At the r2SCAN+D3(BJ) level, double perovskite LiLa2RuO6 (remark: not the ground state) shows a maximum spin magnetic moment on a single atom of 1.744 μB. In experiments on it, the ordered moment is 2.2 μB (powder, for Ru, neutron diffraction).